DFT results

Within GGA-PBEsol, HfAl₂Ga intermetallic (F222) is found to have a cell volume per atom of 17 Å3/atom. SbP (R3m) was studied in rVV10, where its cell volume per atom equals 25 Å3/atom. BaCd₂ intermetallic (Imma) was studied in GGA-PBEsol, where its cell volume per atom equals 30 Å3/atom. Within r²SCAN, the strontium yttrium copper sulfide SrYCuS₃ (P2₁/m) is found to have a cell volume per atom of 23 Å3/atom. Within PET-OMat-S (machine-learned potential), CoPdPt₇ intermetallic (Fmm2) is found to have a cell volume per atom of 15 Å3/atom. the hafnium zirconium sulfide HfZrS₆ (Pm) was studied in r2SCAN+D3(BJ), where its cell volume per atom equals 21 Å3/atom. Within PET-OMAD-S (machine-learned potential), HfW2RuO8 (Cmm2) is found to have a cell volume per atom of 11 Å3/atom. Within HSE06, MgHg₃STe₃ (Pm) is found to have a cell volume per atom of 32 Å3/atom. Within GGA-PBEsol, TaNb5Ga2N2 (Amm2) is found to have a cell volume per atom of 14 Å3/atom. the rubidium thallium indium iodide RbTlIn₂I₄ (P2/m) was studied in PBEsol0+SOC, where its cell volume per atom equals 43 Å3/atom. Y₂SbTe (P4/mmm) was studied in PET-OMAD-S (machine-learned potential), where its cell volume per atom equals 28 Å3/atom. Within r²SCAN, coesite (silica) (C2/c) is found to have a cell volume per atom of 11 Å3/atom. When SiO2 (C2/c) is measured, the volume is 11.45 Å³/atom (diffraction). La₂NiAu₂ intermetallic (C2/m) was studied in r²SCAN, where its cell volume per atom equals 24 Å3/atom. Within SCAN, the magnesium cadmium silicide Mg₃Cd₅Si₄ (P4̄3m) is found to have a cell volume per atom of 21 Å3/atom. Within r²SCAN, Mg₂In₅Bi intermetallic (Pbam) is found to have a cell volume per atom of 25 Å3/atom. Within HSEsol, the barium tantalum oxide Ba₂Ta₁₅O₃₂ (R3̄) is found to have a cell volume per atom of 12 Å3/atom. In experiments on it, the volume is 12.61 Å³/atom (diffraction). Within HSE06, Sr₂MgS₂Br₂ (I4/mmm) is found to have a cell volume per atom of 27 Å3/atom. Within GGA-PBEsol, NbNiAl₂ intermetallic (I4̄m2) is found to have a cell volume per atom of 14 Å3/atom. Within HSE06, the magnesium zinc telluride MgZn₂Te₃ (Cc) is found to have a cell volume per atom of 31 Å3/atom. Within r²SCAN, Cd₃SSeTe (P6₃mc) is found to have a cell volume per atom of 30 Å3/atom. Within vdW-DF3-opt2, Ti₃VMn₄ intermetallic (P4/mmm) is found to have a cell volume per atom of 13 Å3/atom. Ca3SiS (Imma) was studied in r²SCAN, where its cell volume per atom equals 28 Å3/atom. the zinc cadmium selenide ZnCdSe₄ (P2₁/c) was studied in MACE-MPA-0 (machine-learned potential), where its cell volume per atom equals 24 Å3/atom. Within rev-vdW-DF2, the copper silver bismuth fluoride CuAgBiF₈ (Cm) is found to have a cell volume per atom of 15 Å3/atom.